- Pb2Se3 (space group R-3c), -1% biaxial strain in the (0001) plane: r²SCAN+rVV10 cell parameter a 7.236 Å, unit-cell edge length c 20.00 Å, volumetric mass density 7.156 g/cm3, average nearest-neighbor distance 2.860 Å, smallest first-neighbour distance of selenium 2.860 Å, maximum distance from Se to its first-shell neighbors 2.969 Å
- NaMnSi2O6 (space group C2/c), spins ferromagnetic: r2SCAN cell parameter a 9.520 Å, length of lattice vector b 8.610 Å, unit-cell edge length c 5.368 Å, volumetric mass density 3.599 g/cm3, average nearest-neighbor distance 1.717 Å, conventional unit cell angle β 105.2 degrees; vs experiment: NaMnSi2O6 (C2/c): a = 9.513, b = 8.621, c = 5.354 Å (295 K, on the paper's own axes); NaMnSi2O6 (clinopyroxene, C2/c): density 3.51 g/cm³